DFT results

Ca₂LaNbO₆ (Pmm2, orthorhombic) was studied in MACE-MPA-0 (machine-learned potential) (remark: without LO-TO splitting), where its top optical phonon equals 764 cm-1.

Within PBE+D3(BJ), TaTe₂ (tantalum ditelluride) (R3̄m, rhombohedral) (+3% axial strain along [112̄0] at fixed cross-section) (remark: without LO-TO splitting) is found to have a top optical phonon of 216 cm-1.

Within PET-OMat-S (machine-learned potential), RuCoPdNi (Pmmm, orthorhombic) (remark: without LO-TO splitting) is found to have a top optical phonon of 235 cm-1.

Within DFT (PBEsol), CsGeI2Br (P4/mmm) (remark: without LO-TO splitting) is found to have a top optical phonon of 48 cm-1.

ordered Sc₀.₂₅Ga₀.₂₅Al₀.₅N (P4̄2m, tetragonal) was studied in SevenNet-l3i5 (machine-learned potential) (remark: without LO-TO splitting), where its top optical phonon equals 694 cm-1.

Within DFT (PBEsol), CsPbCl₂Br perovskite (P4/mmm, tetragonal) (-3% axial strain along [100] at fixed cross-section) (remark: without LO-TO splitting) is found to have a top optical phonon of 178 cm-1.

ordered Sn₀.₂₅Si₀.₇₅O₂ (C2, monoclinic) was studied in rigid-ion Morse (force field) (remark: without LO-TO splitting), where its top optical phonon equals 1057 cm-1.

BN (P-6m2) (+3% biaxial strain in the (0001) plane) was studied in r2SCAN+rVV10 (remark: without LO-TO splitting), where its top optical phonon equals 1208 cm-1. Experiment gives unstrained BN (hexagonal, AA' stacking, P63/mmc) a highest zone-centre phonon of 1367 cm⁻¹ (infrared spectroscopy).